Simulation summary

According to GGA-PBEsol, the (110) facet of B2 USb (film 10.4 angstroms in thickness) has a work function Φ of 3.91 eV.
At the GGA-PBEsol level, substitutional Ge on the Si site (GeSi) in ZrCo3Si2 (space group P6/mmm) (1 out of 12) shows a density of states within about 0.4 eV of the Fermi energy of 0.692 states/eV per atom.
At the MACE-MPA-0 (machine-learned potential) level, the (0001) surface of Ag4Cu (space group R-3m) (11.4 Å film) shows a surface energy of 0.69 J/m².
According to HLE16, the (110) surface of K3CrH6 (space group Fm-3m) (11.9 Å film) has a largest local spin magnetic moment μ_spin of 3.510 Bohr magnetons.
At the HSE level, a neutral Mo-on-Se antisite defect (MoSe) (site 1 of 4) in TaMoS2Se2 (space group P3m1) (36-atom supercell, elemental reference states) (remark: doubtful: it includes the strain energy of another functional's geometry) shows a ΔE_f of 4.93 eV.
According to GGA-PBEsol, substitutional Ni on the Pd site (NiPd) in antiperovskite Co3PdN (1 out of 8) has a density of states within about 0.4 eV of the Fermi energy of 1.109 states/eV per atom, a degree of spin polarisation around E_F of -57.35 %, a total magnetic moment per cell of 38.98 Bohr magnetons and a largest local spin magnetic moment μ_spin of 1.467 Bohr magnetons.
At the r²SCAN level, HfTa2Ge2 (space group P4/mbm) shows a V/N of 17.1 Å³/atom.
At the HISS level, the (110) facet of Heusler TiPd2Al (space group Fm-3m) (film 10.9 angstroms in thickness) shows a density of states within about 0.2 eV of the Fermi energy of 0.471 states/eV per atom.
At the GGA-PBEsol level, LaSc3Al4O12 (space group Im-3m) shows a formation energy per atom of -3.09 eV per atom.
At the LDA level, Ga substituting for Si in Sc2Ni2Si (space group Immm) (25% Ga) shows a density of states within about 0.4 eV of the Fermi energy of 0.777 states/eV per atom.
At the r²SCAN level, substitutional Cu on the Rh site (CuRh) in Sr2Rh2Ga3 (space group C2/m) (1 out of 8) (remark: doubtful: the cells may differ in a second way, such as a distortion that only some of them made, so their differences needn't come from the stated change) shows a density of states within about 0.4 eV of the Fermi energy of 0.406 states/eV per atom.
At the r²SCAN level, LaBiAl2O6 (space group Imm2) shows a unit cell dimension a of 5.377 Å, a b-axis lattice constant of 7.543 Å and a lattice parameter c of 5.423 Å.
According to GAM, Ba2OsInO6 (space group Fm-3m) (remark: not the ground state) has a largest local spin magnetic moment μ_spin of 1.993 Bohr magnetons.
At the r²SCAN level, substitutional Ta on the Ti site (TaTi) in HfTiSe3Te (space group P21/m) (1 out of 4) (remark: doubtful: it includes the strain energy of another functional's geometry) shows a substitutional energy of 1.20 eV.
According to SevenNet-l3i5+D3(BJ) (machine-learned potential), Cd2Hg2ZnS5 (space group I-4m2) has a G_Hill of 14.00 GPa, a polycrystalline Young's modulus (Hill) of 38.97 GPa, a C11 of 83.41 GPa, a C12 of 40.23 GPa, a C13 of 55.02 GPa and a C33 of 73.07 GPa.
According to LDA, Fe3Co5Pd2 (space group P3m1) has a density of states within about 0.4 eV of the Fermi energy of 1.419 states/eV per atom, a degree of spin polarisation around E_F of -37.35 % and a largest local spin magnetic moment μ_spin of 2.613 Bohr magnetons.
According to r²SCAN, the (110) facet of Ta4Mo5 (space group I4/mmm) (film 13.6 angstroms in thickness) has a surface energy of 2.84 J/m².
According to r²SCAN, Ni2AuSn (space group I4/mmm) has a density of states within about 0.2 eV of the Fermi energy of 0.544 states/eV per atom.
According to vdW-DF2, Cs2CuAuI6 (space group I4/mmm) (remark: doubtful) has a hole conductivity effective mass (directional harmonic mean) of 1.222 m0.
At the r²SCAN level, substitutional Pt on the Pd site (PtPd) in SrPdIn (space group Pnma) (1 out of 8) shows a substitutional energy of -0.48 eV.
At the GGA-PBEsol level, a (100)-oriented slab of Au3Sn4 (film thickness ~8 Å, plane indexed on the ordered lattice, Bi replacing the outermost Sn atoms) shows a nearest-neighbor distance averaged over all atoms of 2.778 Å, a vertical distance between the top and bottom atoms of 6.725 Å and a nearest-neighbour separation between a substitutional atom and the host film of 2.861 Å.
According to r²SCAN, CsScTl2Cl6 (space group R3) has a theoretical largest spacing between adjacent energy levels near the Fermi level of 3.998 eV and a theoretical E_LUMO − E_HOMO of 3.998 eV.
According to HSE, Cr2TiZr2N5 (space group R3m) (remark: not the ground state) has a largest local spin magnetic moment μ_spin of 2.371 Bohr magnetons.
According to LDA (VWN), the (100) facet of LaIrAl3 (space group I4mm) (film 10.7 angstroms in thickness) (remark: doubtful: it includes the strain energy of another functional's geometry) has a surface energy of 1.53 J/m².
At the PET-OMat-S (machine-learned potential) level, a neutral vacancy on the Y sublattice (VY) in Y2Sc4Ge3O2 (space group I4/mmm) (33-atom supercell, elemental reference states) shows a ΔE_f of 2.91 eV.
At the PBEsol+DMFT level, a neutral vacancy on the Mg sublattice (VMg) in LiMgFeO3 (space group C2) (36-site supercell) shows a largest local d moment surviving at long times in the paramagnet of 4.702 Bohr magnetons and a largest instantaneous d-shell magnetic moment of 4.728 Bohr magnetons.
According to GGA-PBEsol, substitutional Bi on the Si site (BiSi) in wadsleyite (Mg2SiO4) (1 out of 4) has a total magnetic moment per cell of 0.968 Bohr magnetons and a largest local spin magnetic moment μ_spin of 0.235 Bohr magnetons.
According to r²SCAN, substitutional K on the Ba site (KBa) (14-fold site) in Ba4SrInAl5 (space group P-6m2) (1 out of 12) (remark: doubtful) has a substitutional energy of 1.05 eV.
At the HSE level, Ta substituting for V in scheelite-type ScVO4 (space group I41/a) (1 in 8) shows a theoretical largest spacing between adjacent energy levels near the Fermi level of 3.966 eV and a theoretical E_LUMO − E_HOMO of 3.966 eV. When undoped ScVO4 (I41/amd) is measured, the optical gap is 3.49 eV (77 K, lowest band of the luminescence excitation spectrum).
At the HSE level, the (10-10) facet of CaCu2Ge (space group P63/mmc) (film 10.7 angstroms in thickness) (remark: doubtful) shows a density of states within about 0.2 eV of the Fermi energy of 0.346 states/eV per atom.
According to HSE, a (10-10)-oriented slab of GdPdSb (roughly 8 Å in thickness, outermost Pd sites occupied by Ni) (remark: doubtful) has a theoretical bandgap of 0.41 eV.
At the HSE level, a (110)-oriented slab of Fr3Bi (roughly 10 Å in thickness, outermost Fr sites occupied by Na) shows a theoretical bandgap of 0.00 eV.